Calculated properties

Sc2Mo (P4/nmm)
functional: GGA-PBEsol
bulk modulus: 81 GPa

rock-salt GaTe
functional: r²SCAN
bulk modulus: 54 GPa
experiment: GaTe (C2/m): bulk modulus = 36.1 GPa (high-pressure diffraction)

GdY2Ni9 (R-3m)
functional: r²SCAN
bulk modulus: 144 GPa

Sc$_{4}$Se$_{3}$S$_{2}$ (C2/m)
functional: r2SCAN+rVV10
bulk modulus: 69 GPa

Sc$_{5}$Li$_{3}$O$_{8}$ (P-4m2)
functional: r²SCAN
bulk modulus: 161 GPa

Sc4Cr2O9 (P-3c1)
functional: r2SCAN+U
bulk modulus: 198 GPa

Tb$_{4}$TeS$_{3}$ (P6$_{3}$/mmc)
functional: r2SCAN+rVV10
bulk modulus: 95 GPa

AlInMgTe$_{4}$ (I-4)
functional: r²SCAN
bulk modulus: 27 GPa

CdCu$_{2}$SiSe$_{2}$S$_{2}$ (C2)
functional: r²SCAN
bulk modulus: 74 GPa

YRe2SiC (Pnma)
functional: GGA-PBEsol
bulk modulus: 218 GPa

VCr (Pm-3m)
functional: r²SCAN
bulk modulus: 136 GPa

Sc$_{3}$TeSe$_{3}$ (I4$_{1}$32)
functional: r²SCAN
bulk modulus: 57 GPa

Ga$_{4}$TeSe$_{3}$ (P6$_{3}$mc)
functional: r2SCAN+rVV10
bulk modulus: 30 GPa

TlPt$_{3}$As (P4mm)
functional: r²SCAN
bulk modulus: 136 GPa

SnHg$_{2}$GeAs$_{4}$ (I-4)
functional: r2SCAN+rVV10
bulk modulus: 61 GPa

Ga$_{2}$CaP$_{2}$ (P6$_{3}$/mmc)
functional: r2SCAN+rVV10
bulk modulus: 74 GPa

Pd$_{2}$Sc$_{5}$ (C2/c)
functional: r²SCAN
bulk modulus: 66 GPa

KNi2In9 (P6/mmm)
functional: GGA-PBEsol
bulk modulus: 51 GPa

TiP-type ZrAs (P6$_{3}$/mmc)
functional: r²SCAN
bulk modulus: 126 GPa

Be$_{2}$Zr$_{3}$B$_{4}$ (C2/m)
functional: r²SCAN
bulk modulus: 197 GPa

Sc$_{2}$GeI$_{2}$ (R-3m)
functional: r2SCAN+D4
bulk modulus: 28 GPa

CaSr$_{4}$Si$_{3}$ (I4/mcm)
functional: r²SCAN
bulk modulus: 36 GPa

perovskite CoHoO$_{3}$
functional: r²SCAN
bulk modulus: 228 GPa

Zr$_{2}$Se$_{2}$S (C2/m)
functional: r²SCAN
bulk modulus: 77 GPa